{"formula": "rhombohedral BaCa₆ (10-10) surface", "sg": "R-3", "case": "9.5 Å film", "xc": "optB86b-vdW", "work function φ [eV]": 2.80}
{"formula": "orthorhombic UPt", "sg": "Cmcm", "xc": "WC", "remark": "doubtful: this method may have relaxed the cell to another structure than the given one", "maximum local spin moment [μ_B]": 0.753}
{"formula": "hexagonal HfCu₂ (10-11) surface", "sg": "P6/mmm", "case": "6.7 Å film", "xc": "r2SCAN+SOC", "remark": "doubtful: it includes the strain energy of another functional's geometry", "γ_surf [J/m^2]": 1.82}
{"formula": "trigonal La₆RhCo₂ (11-20) surface", "sg": "P-31m", "case": "10.4 Å film", "xc": "HISS", "remark": "doubtful: it includes the strain energy of another functional's geometry", "γ_surf [J/m^2]": 0.84}
{"formula": "rhombohedral Fe₂Co₃", "sg": "R-3m", "xc": "HSE06 hybrid DFT", "net magnetization [μ_B/atom]": 2.32}
{"formula": "hexagonal ZrAuGa (11-20) surface", "sg": "P6₃mc", "case": "8.7 Å film", "xc": "r2SCAN meta-GGA", "average distance from each atom to its closest neighbor [Å]": 2.681, "film thickness t from the outermost nuclear positions [Å]": 7.003, "minimum atomic pair distance r_min [Å]": 2.514}
{"formula": "orthorhombic Zr₃Co", "sg": "Cmcm", "xc": "HSE06 hybrid DFT", "cell volume per atom [A^3/atom]": 19.8, "experiment": "volume = 19.83 Å³/atom (diffraction)"}
{"formula": "orthorhombic ZrIr₂Si (001) surface", "sg": "Cmcm", "case": "6.9 Å film", "xc": "vdW-DF", "mean density of states in a window of roughly ±0.2 eV centred on E_F [states/eV per atom]": 0.767}